Calculated properties

compound & symmetry & system & method & remark & atomic volume [Å3/atom] & experiment \\
\hline
ZnCuCa$_2$O$_4$ & #123 & - & HSE06 & - & 14.9 & - \\
Ca2NI & P63/mmc & - & CHGNet 0.3.0 (machine-learned potential) & - & 23.4 & - \\
Ba2PtCu & Amm2 & - & r²SCAN & - & 30.7 & - \\
NiRu$_2$ & #164 & under biaxial strain of +0.8% in the (0001) plane & r²SCAN & - & 12.9 & - \\
SrCdO2 & R-3m & - & vdW-DF-cx & - & 14.9 & - \\
RbLiHgSe2 & I-4m2 & - & HSE06 & - & 27.5 & - \\
alpha-CaF$_2$ & - & ε_[110] = +2%, uniaxial & WC & - & 13.4 & unstrained CaF2 (Fm-3m): volume 13.58 Å³/atom (diffraction) \\
Mg$_4$ZnSe$_2$Te$_3$ & #119 & - & r²SCAN & - & 29.6 & - \\
MnAl & Pm-3m & +0.8% biaxial strain in the (110) plane & optPBE-vdW & - & 12.9 & - \\
L12 AlTi$_3$ & - & - & r²SCAN & - & 16.5 & AlTi3 (P63/mmc): volume 16.72 Å³/atom (300 K, diffraction) \\
PtRh$_3$La$_2$ & #166 & - & HISS+SOC & - & 18.7 & - \\
K2TlCl3 & Immm & - & HSE06 & - & 32.8 & - \\
MoWNbC$_3$ & #38 & - & r²SCAN & - & 10.8 & - \\
LuBi$_2$O$_4$F & #12 & - & r2SCAN+D3(BJ)-ATM & - & 14.2 & - \\
Pt$_3$Ru & #47 & - & PBEsol & - & 14.6 & - \\
Zr$_2$Sc$_2$Si$_3$GeAs$_4$ & #42 & - & PET-MAD-S 1.6 (machine-learned potential) & - & 18.5 & - \\
gamma′-Ni3Al & Pm-3m & - & HSE06 & - & 11.1 & - \\
Cr5Te & Cmmm & at 8 GPa & MACE-MPA-0 (machine-learned potential) & - & 12.0 & - \\
AlNbTiN & #187 & - & LDA & - & 13.2 & - \\
In$_2$Cu$_2$ZrY & #187 & - & LDA & - & 19.2 & - \\
Ta5NbC4 & P4/m & at 6 GPa & r2SCAN+SOC & - & 11.8 & - \\
Bi$_2$Mg$_2$Ca & #164 & - & PET-OMAD-S (machine-learned potential) & - & 29.5 & volume 29.57 Å³/atom (173 K, diffraction) \\
CuLaAl & #129 & - & r²SCAN & - & 21.2 & - \\
Al$_3$N$_2$Sb & #156 & - & SevenNet-l3i5 (machine-learned potential) & doubtful: it relaxed to a cell whose proportions differ from the given one's by over 8% & 15.1 & - \\
Pb$_5$Se$_4$Te & #166 & under biaxial strain of +2% in the (0001) plane & r2SCAN+rVV10 & - & 30.4 & - \\
AcLiSbH & #156 & - & r²SCAN & - & 21.3 & - \\
V$_2$BiYO$_8$ & #119 & - & OFR2 & - & 13.7 & - \\
rock-salt InN & - & - & r²SCAN & - & 12.6 & InN (P63mc): volume 15.39 Å³/atom (diffraction) \\
AlGaTi$_2$ & #225 & - & MS-B86bl & - & 15.9 & - \\
Ga$_5$N$_2$As$_3$ & #160 & - & r2SCAN+SOC & - & 18.0 & - \\
MgLaNiSi2 & I-4m2 & - & MACE-MPA-0 (machine-learned potential) & - & 18.6 & - \\
As2OSeS & P1 & - & MS1 & doubtful: the cells may differ in a second way, such as a distortion that only some of them made, so their differences needn't come from the stated change & 24.6 & - \\